DFT results

formula  symmetry  case  functional  remark  result  expt.
orthorhombic Co2NiSi6  Immm, #71  -  DFT (PBEsol)  -  E_f -0.57 eV/atom  -
(100)-oriented orthorhombic Nb2CrMnP2 surface  Pmn21, #31  slab thickness = 5.3 Å  DFT (PBEsol)  -  vacuum work function 4.33 eV  -
CsKO  F-43m  neutral K vacancy, 48-atom cell  DFT (PBEsol)  -  total magnetization of the cell 0.998 μ_B; maximum local spin moment 0.067 μ_B  -
monoclinic In3Ga3Se5Te  Cm, #8  -  PBE+D3(BJ)  -  hole effective mass m_h* harmonically averaged over directions 0.142 m_e  -
orthorhombic CoNi3Si8  Pmmm, #47  -  DFT-LDA  -  mean density of states in a window of roughly ±0.4 eV centred on E_F 0.186 states/eV per atom  -
dhcp aluminum  -  -  r2SCAN meta-GGA  -  lattice parameter a 2.812 angstrom; cell length c 9.325 angstrom  -
trigonal Cd2HgZnTe4  P3m1, #156  Hg_{Zn}^× center, supercell size: 32 atoms, reference: pure elements  r2SCAN meta-GGA  -  E_f 0.61 eV  -
SrSnS3  Pnma  (010) surface, 3.9 Å film  DFT (PBEsol)  -  average nearest-neighbor distance 2.487 angstrom; vertical distance between the film's topmost and bottommost nuclei 3.135 angstrom; shortest nearest-neighbor distance 2.352 angstrom  -
hexagonal Ba2H3NO6  P-62m, #189  -  MACE-MPA-0 (machine-learned potential)  -  E_f -1.71 eV/atom  -
AuCu3Sn4  C2/m  Cd substituting for Au, 1 in 4  r2SCAN meta-GGA  -  mean density of states in a window of roughly ±0.4 eV centred on E_F 0.329 states/eV per atom  -
Suzuki-type Li6MgCl8  Fm-3m  neutral Cl vacancy (5-fold site), 30-atom cell  PBE+D3  -  total magnetization of the cell 1 μ_B; maximum local spin moment 0.053 μ_B  -
rhombohedral MgSiP2 (magnesium silicon phosphide)  R-3m, #166  (10-10) slab, slab thickness = 7.1 Å  r2SCAN meta-GGA  doubtful  mean density of states in a window of roughly ±0.2 eV centred on E_F 0.252 states/eV per atom  -
monoclinic Sn2GeSiO8  P2/m, #10  Vac_{Sn}^× center, 48-atom supercell  HSEsol  doubtful  total magnetization of the cell 4 μ_B  -
monoclinic ordered WSe1.5S0.5  Cm, #8  Nb_{W} center (site 1 of 3), dopant: Nb, 8.33%  PBE+D3(BJ)  -  lattice parameter a 11.32 angstrom; b-axis lattice constant 6.537 angstrom; cell length c 7.276 angstrom; mean distance between the dopant and its 6 nearest neighbours 2.548 angstrom; change in average atomic volume -0.221 %  -
orthorhombic Hf4CN  Cmmm, #65  -  PET-OMat-S (machine-learned potential)  -  modulus of rigidity (Hill average) 96.31 GPa; modulus of elasticity (Hill average) 244.9 GPa; polycrystalline Poisson's ratio ν (Hill average) 0.271; longitudinal wave velocity of the polycrystalline aggregate 4.885 km s⁻¹; shear sound speed (polycrystalline) 2.736 km s⁻¹; Debye characteristic temperature from elastic data 360.4 K  -
rhombohedral InSbSeTe2  R3m, #160  -  MACE-MPA-0+D3(BJ) (machine-learned potential)  -  bulk modulus 30 GPa  -
(110)-oriented tetragonal ordered Hf0.5Zr0.5O2 surface  I41/a, #88  slab thickness = 7.1 Å  vdW-DF-C09  doubtful: it includes the strain energy of another functional's geometry  surface energy per unit area 1.49 J/m2  -
(110)-oriented tetragonal HfTi2N3 surface  I4/mmm, #139  slab thickness = 8.7 Å  DFT (PBE)  -  surface energy per unit area 1.34 J/m2  -
tetragonal GeC3  P-4m2, #115  -  MACE-MPA-0 (machine-learned potential)  -  average volume per atom 8.7 Å3/atom  -
tetragonal Sn3N4 (tin nitride)  I41/amd, #141  In_{Sn} center (4-fold site), 1 in every 12 substituted  mBJ  -  computed largest eigenvalue gap in the neighborhood of the Fermi level 1.188 eV; computed energy gap between occupied and unoccupied states 0.000 eV  undoped Sn3N4 (Fd-3m): band gap 1.6 eV (powder, soft X-ray absorption and emission spectroscopy)
fergusonite yttrium niobate  C2/c, #15  -  optB88-vdW  -  computed minimum direct band gap 3.679 eV  band gap 4.55 eV (monoclinic fergusonite, powder, UV-vis diffuse reflectance)
tetragonal PdPb2  I4/mcm, #140  Ga_{Pb} center, 1 in every 16 substituted  DFT (PBE)  -  mean density of states in a window of roughly ±0.4 eV centred on E_F 0.496 states/eV per atom  -
trigonal GaAl2Sb3  P3m1, #156  -  PET-OMAD-S (machine-learned potential)  -  E_f -0.12 eV/atom  -
B20 NiSi  P213  neutral Si-on-Ni antisite, 32-atom cell, Si-rich  PET-MAD-S 1.6 (machine-learned potential)  -  E_f 2.68 eV  -
Al2Cu  -  (101) film, slab thickness of about 10 Å  PW91  -  mean density of states in a window of roughly ±0.2 eV centred on E_F 0.408 states/eV per atom  -
trigonal ZnSiN2 (zinc silicon nitride)  P3m1, #156  (11-20) slab, slab thickness = 9.1 Å  DFT (PBEsol)  -  surface energy per unit area 1.14 J/m2  -
tetragonal Mo3WGe4Si4  I4mm, #107  -  PET-OMat-S (machine-learned potential)  -  average volume per atom 14.5 Å3/atom  -
WGeSi  -  (100) film, about 8 Å thick, with Ta for the outermost Ge  DFT (PBEsol)  -  mean density of states in a window of roughly ±0.2 eV centred on E_F 0.690 states/eV per atom  -
(110)-oriented tetragonal ordered In0.5Al0.5N surface  I-42d, #122  slab thickness = 5.0 Å  DFT (PBEsol)  -  ionization potential 5.08 eV  -
C11b niobium disilicide  -  Vac_{Si}^× center, 27-atom supercell  DFT (PBEsol)  -  average outward relaxation of the first-neighbor shell around the defect 0.016 angstrom; max. displacement of host atoms 0.118 angstrom  -
tetragonal Sr4BiSb  I4mm, #107  -  DFT (PBEsol)  -  mass density 5.081 g cm⁻³; average nearest-neighbor distance 3.363 angstrom; lattice parameter a 5.008 angstrom; cell length c 17.76 angstrom; mean bond length at the Sr site for 5-fold coordination 3.522 angstrom  -
triclinic InGa2Al3As6  P1, #1  O_{i}^× center, supercell size: 24 atoms, reference: pure elements  DFT (PBEsol)  -  E_f -1.52 eV  -